| crystal | space group | functional | bulk modulus [GPa] | experiment |
|---|---|---|---|---|
| C14 ZrAl2 | P63/mmc | r²SCAN | 122 | - |
| Hg2Ni | P4/mmm | r²SCAN | 90 | - |
| Au5Mg3Gd2 | R-3m | GGA-PBE | 74 | - |
| AlB2-type TaB2 | P6/mmm | r²SCAN | 317 | bulk modulus = 336.3 GPa (AlB2-type hexagonal, powder, equation of state from high-pressure X-ray diffraction) |
| Hg3O | P3121 | r2SCAN+rVV10 | 45 | - |
| L12 Al3Li | - | GGA-PBE | 64 | - |
| Ti3ZnAl6 | Cmmm | r²SCAN | 117 | - |
| LiPuO3 | P63/mmc | r²SCAN | 180 | - |
| HfSc2O4S | P63/mmc | GGA-PBE | 164 | - |
| PdRhEu | Imma | r²SCAN | 118 | - |
| HfMo4Si3 | C2/m | GGA-PBE | 214 | - |
| Ta2Li2Se3S | P3m1 | r²SCAN | 79 | - |